* Al5P2As3 (I-4m2), at 4 GPa: PET-MAD-S 1.6 (machine-learned potential) volume 20.9 A^3/atom
* hexagonal ZrMoN2 (P-6): PET-OMat-S (machine-learned potential) volume 11.8 A^3/atom
* tetragonal PtPd2Au (P4/mmm): DFT-LDA volume 14.9 A^3/atom
* B-type scandium oxide (C2/m), pressurized to 6 GPa: r2SCAN+D3(BJ) volume 10.6 A^3/atom; vs experiment: Sc2O3 (Ia-3) at ambient pressure: volume 11.80 Å³/atom (diffraction)
* rhombohedral TiVN2 (R-3m), +1.2% axial strain in the [11-20] direction: PET-OMAD-S (machine-learned potential) volume 8.9 A^3/atom
* MgO (Pm-3m), at 16 GPa: TPSS volume 8.4 A^3/atom; vs experiment: MgO (Fm-3m) at ambient pressure: volume 9.35 Å³/atom (300 K, diffraction)
* silver, +1.5% isotropic strain within the (111) plane: GGA-PBEsol (remark: doubtful: the k-mesh, or the interpolation on it, may be too coarse) volume 16.9 A^3/atom; vs experiment: unstrained Ag (Fm-3m): volume 16.87 Å³/atom (diffraction)
* rock-salt YN (Fm-3m), +0.8% biaxial strain in the (110) plane: GGA-PBEsol volume 14.5 A^3/atom; vs experiment: unstrained YN (Fm-3m): volume 14.65 Å³/atom (diffraction)
* stannite copper cadmium tin sulfide, -1% axial strain in the [100] direction: HSE volume 21.5 A^3/atom
* tetragonal lanthanum arsenate (I41/amd), -1% isotropic strain within the (001) plane: MACE-MPA-0+D3(BJ) (machine-learned potential) volume 14.9 A^3/atom
* orthorhombic tantalum arsenide (Pnma): GGA-PBEsol volume 17.4 A^3/atom
* hexagonal Rb4KNaBi2 (P-6m2): PET-OMAD-S (machine-learned potential) volume 45.0 A^3/atom
* pyrochlore Lu2V2O7 (Fd-3m): r²SCAN volume 11.1 A^3/atom
* trigonal BaCaCu2As2 (P-3m1): GGA-PBEsol volume 21.8 A^3/atom
* monoclinic Rb2InGaAs2O (Cm), pressurized to 3 GPa: GGA-PBEsol volume 23.5 A^3/atom
* orthorhombic ScMoN2 (Pmm2): r²SCAN volume 10.7 A^3/atom
* orthorhombic C10H4F2O2S (Pnma), pressurized to 3 GPa: HSE06+D3 volume 9.8 A^3/atom; vs experiment: C10H4F2O2S (Pnma) at ambient pressure: volume 11.22 Å³/atom (120 K, diffraction)
* tetragonal KAu2P (I-42d), -0.75% isotropic strain within the (001) plane: TPSS volume 31.2 A^3/atom
* orthorhombic dichromium boride, +1.2% isotropic strain within the (001) plane: SevenNet-l3i5 (machine-learned potential) volume 9.6 A^3/atom; vs experiment: unstrained Cr2B (I4/mcm): volume 9.67 Å³/atom (diffraction)
* cubic VZn7 (Fm-3m): SevenNet-0 (machine-learned potential) volume 14.5 A^3/atom
* tetragonal Ta3TiO8 (I-42m): HSE volume 10.4 A^3/atom
* orthorhombic TaCo2Pd (Pmmn): GGA-PBEsol volume 12.8 A^3/atom
* tetragonal HfZr3Pt4Pd8 (I4/mmm): GGA-PBEsol volume 15.7 A^3/atom
* orthorhombic Ba2CuO3 (Immm): PET-OMAD-S (machine-learned potential) volume 16.7 A^3/atom
* rhombohedral Zr3TiS8 (R-3m), pressurized to 4 GPa: PET-MAD-S 1.6+D3(BJ) (machine-learned potential) volume 20.5 A^3/atom
* tetragonal Y2Hf3NbRh6 (I4mm): GGA-PBEsol volume 17.7 A^3/atom
* Mg4Ta4FeRu3Ni4 (P-43m): r²SCAN volume 14.3 A^3/atom
* orthorhombic MgRuCuZn (Pmmm): vdW-DF2 volume 15.2 A^3/atom
* C4H5F2NO2 (P21/c): rVV10 volume 8.9 A^3/atom; vs experiment: volume 9.49 Å³/atom (293 K, diffraction)
* cubic CrRh2Sn (Fm-3m): MACE-MPA-0 (machine-learned potential) volume 15.7 A^3/atom
* orthorhombic FePd6Ni2 (Fmmm): PET-OMat-S (machine-learned potential) volume 14.0 A^3/atom
* MgSnO3 (R32): PBEsol+D3(BJ) volume 11.4 A^3/atom